{"compound": "ordered Hf0.25Zr0.25Ti0.5Si", "space_group": "Pm", "method": "mBEEF", "volume [Å³/atom]": 15.8}
{"compound": "rhombohedral Sb2Te3", "space_group": "R-3m", "system": "+0.8% uniaxial strain along [1-100]", "expt.": "unstrained Sb2Te3 (R-3m): volume = 31.97 Å³/atom (302 K, diffraction)", "method": "rVV10", "volume [Å³/atom]": 34.2}
{"compound": "beta-TaNO", "space_group": "P21/c", "system": "(001) biaxial strain, ε = -2%", "expt.": "unstrained TaNO (P21/c): volume = 10.76 Å³/atom (diffraction)", "method": "PBEsol", "volume [Å³/atom]": 10.3}
{"compound": "La4Pt2Cu3Ag3", "space_group": "Fmm2", "method": "BEEF-vdW", "remark": "doubtful: it relaxed to a cell whose proportions differ from the given one's by over 8%", "volume [Å³/atom]": 23.6}
{"compound": "CaLa2Hg3", "space_group": "P4/mmm", "method": "HSE06", "volume [Å³/atom]": 29.3}
{"compound": "ordered LiMgAs0.5P0.5", "space_group": "P-4m2", "system": "superlattice, 1/1 stacking", "method": "rSCAN", "volume [Å³/atom]": 18.7}
{"compound": "La6Sb2Bi3As", "space_group": "C2", "method": "r²SCAN", "volume [Å³/atom]": 35.2}
{"compound": "SrOBr", "space_group": "C2/m", "method": "MACE-MPA-0+D3(BJ) (machine-learned potential)", "volume [Å³/atom]": 24.6}
{"compound": "Zn3V2O8", "space_group": "P-1", "system": "pressure: 10 GPa", "method": "LDA", "volume [Å³/atom]": 10.1}
{"compound": "ordered Zn0.25Hg0.75Te", "space_group": "R3m", "method": "Stillinger-Weber (force field)", "volume [Å³/atom]": 32.2}
{"compound": "FrCs3Br4", "space_group": "Cmmm", "method": "r²SCAN", "volume [Å³/atom]": 49.8}
{"compound": "WRu3", "space_group": "P63/mmc", "method": "HISS", "volume [Å³/atom]": 13.7}
{"compound": "MgCaO2", "space_group": "R3m", "system": "pressure: 4 GPa", "method": "PET-OMAD-S (machine-learned potential)", "volume [Å³/atom]": 14.0}
{"compound": "CaAlSi", "space_group": "P4/nmm", "method": "rev-vdW-DF2", "volume [Å³/atom]": 20.8}
{"compound": "MgIn2SnAs4", "space_group": "I-42m", "method": "PBE0+SOC", "volume [Å³/atom]": 28.0}
{"compound": "TlSb2O4Br", "space_group": "P4/mmm", "method": "MACE-MPA-0 (machine-learned potential)", "volume [Å³/atom]": 16.7}
{"compound": "YFe2Ga2C", "space_group": "P4/mmm", "system": "(001) biaxial strain, ε = -3%", "method": "r²SCAN", "volume [Å³/atom]": 12.9}
{"compound": "CdGeP2 chalcopyrite", "expt.": "volume = 22.15 Å³/atom (diffraction)", "method": "MS-B86bl", "volume [Å³/atom]": 22.8}
{"compound": "zincblende MgS", "expt.": "MgS (Fm-3m): volume = 17.61 Å³/atom (diffraction)", "method": "PBEsol", "volume [Å³/atom]": 22.6}
{"compound": "Cu2InAlTe2Se2", "space_group": "P1", "method": "LDA", "volume [Å³/atom]": 24.9}
{"compound": "zinc-blende AlP", "method": "LDA", "volume [Å³/atom]": 20.1}
{"compound": "AgIn2S3I", "space_group": "Cm", "method": "r²SCAN", "volume [Å³/atom]": 28.4}
{"compound": "MgMnCo2", "space_group": "P4/mmm", "system": "(001) biaxial strain, ε = -2.25%", "method": "HSE06", "remark": "doubtful: it relaxed to a cell whose proportions differ from the given one's by over 8%", "volume [Å³/atom]": 15.0}
{"compound": "ordered WSi0.75Ge0.25", "space_group": "C2/m", "method": "PBEsol", "remark": "doubtful: it relaxed to a cell whose proportions differ from the given one's by over 8%", "volume [Å³/atom]": 14.7}
{"compound": "AgCuMgSnTe4", "space_group": "I-4", "system": "-1% uniaxial strain along [001]", "method": "r²SCAN", "volume [Å³/atom]": 31.7}
{"compound": "Pd4InGaAl4", "space_group": "C2/m", "system": "at 3 GPa", "method": "PBEsol", "volume [Å³/atom]": 16.2}
{"compound": "Ga2BP3", "space_group": "Imm2", "method": "r²SCAN", "volume [Å³/atom]": 17.0}
{"compound": "Ag2HgPbS2Se2", "space_group": "Fmm2", "method": "HSE12s", "volume [Å³/atom]": 27.3}
{"compound": "Ti2TaC3", "space_group": "P-3m1", "method": "HSE06", "volume [Å³/atom]": 10.3}
{"compound": "In7Sn2", "space_group": "P-31m", "system": "(11-20) biaxial strain, ε = +0.8%", "method": "HSE12s", "volume [Å³/atom]": 27.0}
{"compound": "Gd4Pd3PtBi4", "space_group": "P-43m", "method": "r²SCAN", "volume [Å³/atom]": 25.4}
{"compound": "AgLaYAl", "space_group": "F-43m", "method": "rev-vdW-DF2", "volume [Å³/atom]": 26.2}